How well do first-principles methods describe ReAl6 (Cmcm)?

Debye temperature: experiment: 400 K (calorimetric, low-temperature heat capacity) | calculated: DFT-r2SCAN 512 K
Band gap: experiment: 0 eV (a metal, no gap) | calculated: revPBE 0.00 eV; DFT-r2SCAN 0.00 eV; TPSS 0.00 eV; DFT-PBE 0.00 eV; DFT-PBEsol 0.00 eV; r²SCAN+rVV10 0.00 eV; MS2 0.00 eV; DFT (LDA) 0.00 eV
Density: experiment: 5.1 g/cm³ (X-ray) | calculated: DFT-PBEsol 5.139 g/cm³; DFT-r2SCAN 5.15 g/cm³; r²SCAN+rVV10 5.18 g/cm³; DFT-PBE 5.04 g/cm³